Computed values

Crystal; Symmetry; System; Method; Mean atomic volume [Å³ per atom]; experiment
In5P3As2; I-4m2; +1% uniaxial strain along [100]; GFN1-xTB (tight binding); 27.2; -
GeSi3; R3m; biaxially strained by -2.4% in the (0001) plane; GFN1-xTB (tight binding); 21.8; -
MnVO4; Cmmm; -; GGA-PBE; 9.8; -
YScTa2O8; P2; uniaxial [010] strain of -1.6%; GGA-PBEsol; 12.0; -
KCdCO3F; P-6m2; -; r²SCAN; 14.0; volume = 14.44 Å³/atom (293 K, diffraction)
SnSi4C5; I-4m2; -; GGA-PBEsol; 11.3; -
Fe3CoPt4; C2/m; -0.5% uniaxial strain along [001]; GGA-PBE; 13.9; -
Zn3HgTe4; P-43m; P-43m site ordering; GGA-PBEsol; 29.5; -